HSE gives K2AuAgO4(010) [Amm2, no. 38] (8.6 Å film) a calculated band gap Eg of 1.92 eV.
HSE12s predicts that Sr3SiO [Pnma, no. 62] has a calculated band gap Eg of 0.69 eV. In the lab, it shows a band gap of 0.84 eV (powder, diffuse reflectance).
HSE predicts that Ba2PdSe(11-20) [R-3m, no. 166] (9.1 Å film) has a calculated band gap Eg of 1.05 eV.
HSE gives Cu8Li5Zn [C2/m, no. 12] a calculated band gap Eg of 0.00 eV.
HSE06+D3 predicts that a 2D sheet of KSnFBr2 [P2_1/m, no. 11] (2 layers) has a calculated band gap Eg of 3.79 eV.
HSE predicts that the (001) surface of Ba2PbF6 [Immm] (19.2 Å film) has a calculated band gap Eg of 5.64 eV.
HSE predicts that Ag2GeSSe2(100) [Cmc2_1, no. 36] (18.2 Å film) has a calculated band gap Eg of 1.50 eV.
r²SCAN predicts that a film, in (110) orientation, of CaPdBi (about 7 Å thick) has a calculated band gap Eg of 0.00 eV.